Computed values

1. ordered HfS0.5Se1.5 (Pm): HSE computed band-gap energy 1.21 eV [lab value: HfS0.5Se1.5 (alloy, P-3m1): band gap 1.35 eV (300 K, optical absorption edge)]